Calculated properties

r2SCANh gives Rb4Ge(P2Se6)2 (space group Pca21) a volume per atom of 31.8 Å^3/atom. Measurements on Rb4Ge(P2Se6)2 (Pca21) find a volume of 30.18 Å³/atom (293 K, diffraction).
PBE+D3 predicts that CsErZnSe3 (space group Cmcm, No. 63) has a volume per atom of 29.0 Å^3/atom. As measured, it has a volume of 29.45 Å³/atom (153 K, diffraction).
vdW-DF3-opt2 gives YAu3 (space group Pmmn) a volume per atom of 19.7 Å^3/atom.
r²SCAN predicts that CdI2-type TiCl2 (remark: it relaxed far from the starting structure) has a volume per atom of 49.7 Å^3/atom.
vdW-DF-cx predicts that orthorhombic Ru2Si3 has a volume per atom of 13.7 Å^3/atom. In the lab, Ru2Si3 (Pbcn) shows a volume of 13.45 Å³/atom (diffraction).
rVV10 predicts that alpha-ThC2 (space group C2/c) has a volume per atom of 16.1 Å^3/atom. In the lab, it shows a volume of 14.69 Å³/atom (diffraction).
GGA-PBEsol predicts that YRh2 (space group Fd-3m, No. 227) has a volume per atom of 17.2 Å^3/atom. Measurements on it find a volume of 17.29 Å³/atom (diffraction).
vdW-DF3-opt2 predicts that cubic EuTiO3 has a volume per atom of 11.8 Å^3/atom. In experiments on it, the volume is 11.91 Å³/atom (diffraction).
RPBE gives MnP-type PtGe (space group Pnma, No. 62) a volume per atom of 17.2 Å^3/atom. Experimentally, it has a volume of 16.14 Å³/atom (diffraction).
revPBE gives CdSiP2 (space group I-42d, No. 122) a volume per atom of 22.1 Å^3/atom.
HSE06+D3 predicts that LiBa4Ga5Se12 (space group P-421c, No. 114) has a volume per atom of 26.4 Å^3/atom. Experiment gives it a volume of 27.35 Å³/atom (93 K, diffraction).
PBE+U gives rutile NiF2 a volume per atom of 11.8 Å^3/atom. Experiment gives it a volume of 11.12 Å³/atom (diffraction).